Simulation summary

1. CrFe4Rh in F-43m, +0.75% biaxial strain in the (001) plane: SevenNet-0 (machine-learned potential) V/N 11.5 Å3/atom
2. CaVAsO6 in P312: DFT-r2SCAN heat of formation -2.36 eV atom⁻¹
3. Ta6W5Nb in Immm, -1.5% biaxial strain in the (001) plane: DFT-PBEsol V/N 16.5 Å3/atom
4. FePt3 in I4/mmm: PET-OMat-S (machine-learned potential) V/N 14.9 Å3/atom [expt.: FePt3 (Pm-3m): volume 14.42 Å³/atom (diffraction)]
5. Nb3VAu2 in P1: DFT-HSE06 electronic DOS in a window of about ±0.2 eV centered on the Fermi energy 0.493 states/eV per atom
6. Pu in I4/mmm: MS1 magnetic moment per atom 0.00 μB per atom
7. TaRh in P21/m: DFT-r2SCAN smallest separation between any rhodium atom and another atom 2.605 Å
8. BaCo3Cu2 in P6/mmm: DFT (LDA) electronic DOS in a window of about ±0.2 eV centered on the Fermi energy 1.062 states/eV per atom, spin polarization near the Fermi level -72.52 %, maximum local spin moment 1.313 μB
9. Cu2CdZrTe4 in Aem2: DFT-r2SCAN heat of formation -0.38 eV atom⁻¹
10. ordered Cd0.6Hg0.4S in Imm2, +1.5% biaxial strain in the (001) plane, other dimensions held: DFT-r2SCAN conduction-band effective mass 0.08 mₑ
11. YTlSeTe in P-6m2: DFT-HSE06 unit-cell edge length a 4.284 Å, unit cell dimension c 16.04 Å, ρ_calc 6.511 g/cm³, mean nearest-neighbour distance 3.068 Å
12. Pd2CuPb in Pmmn: LDA (VWN) electronic DOS in a window of about ±0.4 eV centered on the Fermi energy 0.411 states/eV per atom
13. ScAsS4 in I-4: DFT-HSE06 (remark: doubtful: it relaxed to a cell whose proportions differ from the given one's by over 8%) calculated lowest direct bandgap 2.431 eV, direction-averaged hole mass m_h (harmonic mean) 1.829 mₑ, Voigt–Reuss–Hill shear modulus 4.03 GPa, Young's modulus (Voigt–Reuss–Hill average) 10.81 GPa, elastic stiffness coefficient c11 21.44 GPa, elastic stiffness coefficient c12 7.63 GPa
14. NbSn2Se6 in C2/m: rev-vdW-DF2 electronic DOS in a window of about ±0.2 eV centered on the Fermi energy 0.287 states/eV per atom
15. Mn5Co6Cd in Cmmm: DFT-PBEsol magnetic moment per atom 1.60 μB per atom
16. CsNaZnS2 in C2/c, -1.5% uniaxial strain along [100]: DFT-PBEsol calculated bandgap energy 2.45 eV